Simulation summary

Calculations on cesium hexafluorobismuthate in R-3 with G0W0 with spin-orbit coupling yield a theoretical E_gap of 7.47 eV.
Calculations on NaAuCO3 in P63/mcm with DD-r2SCANH with spin-orbit coupling yield a theoretical E_gap of 4.22 eV.
With hybrid DFT (HSE06), we obtain for GaSi4P in P3m1 a theoretical E_gap of 1.33 eV.
Calculations on HZO in P21 with hybrid DFT (HSE06) yield a theoretical E_gap of 5.71 eV.
With hybrid DFT (HSE06), we obtain for KNaHgTe2 (potassium sodium mercury telluride) in I-4m2 a theoretical E_gap of 0.90 eV.
With hybrid DFT (HSE06), we obtain for Tb2SnS5 (terbium tin sulfide) in Pbam (remark: 4f levels left out) a theoretical E_gap of 0.93 eV.
Calculations on Ba3BiI3 (barium bismuth iodide) in Pm-3m with DFT (PBE) yield a theoretical E_gap of 0.82 eV.
Calculations on rock-salt RbF in Fm-3m with hybrid DFT (HSE06) yield a theoretical E_gap of 7.52 eV. In experiments on it, the band gap is 10.3 eV (NaCl structure).
With DFT (r2SCAN), we obtain for Tl2BiF5 (thallium bismuth fluoride) in P21/m a theoretical E_gap of 3.86 eV.
With an optimally tuned hybrid with spin-orbit coupling, we obtain for Rb2TiSe3 (rubidium titanium selenide) in Cmcm a theoretical E_gap of 2.32 eV.
With hybrid DFT (HSE06), we obtain for MgHgF4 (magnesium mercury fluoride) in Cmmm a theoretical E_gap of 4.12 eV.
Calculations on ZrTi2N3I3 in Pmmn with hybrid DFT (HSE06) yield a theoretical E_gap of 1.11 eV.
Calculations on KLiMgCl4 in I-4 with DD-r2SCANH yield a theoretical E_gap of 8.92 eV.
Calculations on PtSeS in Pnma with r2SCAN+rVV10 yield a theoretical E_gap of 0.59 eV.
Calculations on La5PbBi2 intermetallic in Ama2 with DFT (r2SCAN) yield a theoretical E_gap of 0.00 eV.
With hybrid DFT (HSE06), we obtain for IrSb2 (iridium antimonide) in P21/c a theoretical E_gap of 0.77 eV. Measurements on it find a band gap of 0.98 eV (polycrystal, from high-temperature transport measurements).
Calculations on D03 triiron aluminide with DFT (PBE) yield a theoretical E_gap of 0.00 eV. In experiments on it, the band gap is 0 eV (metallic, no gap).
Calculations on Mn3OsO6 in R3 with r2SCAN+U yield a theoretical E_gap of 0.00 eV.
Calculations on TlYTe2 (thallium yttrium telluride) in R-3m with hybrid DFT (HSE06) yield a theoretical E_gap of 1.03 eV.
With DFT (r2SCAN), we obtain for KNi5SiAs2 in P4/mmm a theoretical E_gap of 0.00 eV.
Calculations on RaBa2Br6 (radium barium bromide) in I4/mmm with hybrid DFT (HSE06) yield a theoretical E_gap of 5.67 eV.
With hybrid DFT (HSE06), we obtain for Cs2AuAs (cesium gold arsenide) in Cmcm a theoretical E_gap of 1.46 eV.
With DFT (r2SCAN), we obtain for YTiCu2In intermetallic in P42/mnm (ISPIN = 1) a theoretical E_gap of 0.00 eV.
Calculations on FeTaCl8 (iron tantalum chloride) in Cmcm with r2SCAN+U+rVV10 yield a theoretical E_gap of 2.54 eV.
Calculations on CsGeF3 in R3m with DFT (PBE) yield a theoretical E_gap of 3.96 eV.
Calculations on K2BiTaO6 in Cmmm with hybrid DFT (HSE06) yield a theoretical E_gap of 0.67 eV.
With r2SCAN+U, we obtain for diaspore-type Fe(OH)F a theoretical E_gap of 2.40 eV.
With G0W0 with spin-orbit coupling, we obtain for Cs2LiYI6 (cesium lithium yttrium iodide) in Fm-3m a theoretical E_gap of 5.02 eV.
Calculations on Y3BiS6 (yttrium bismuth sulfide) in Pm with hybrid DFT (HSE06) yield a theoretical E_gap of 2.62 eV.
With r2SCANh, we obtain for lithium gallate in I-42d a theoretical E_gap of 4.88 eV. In the lab, LiGaO2 (Pna21) shows a band gap of 5.2 eV.
Calculations on Y2ZnPbBi intermetallic in R3m with DFT (r2SCAN) yield a theoretical E_gap of 0.00 eV.
Calculations on Ac2NiMnO6 (actinium nickel manganese oxide) in R-3 with DFT (r2SCAN) yield a theoretical E_gap of 1.42 eV.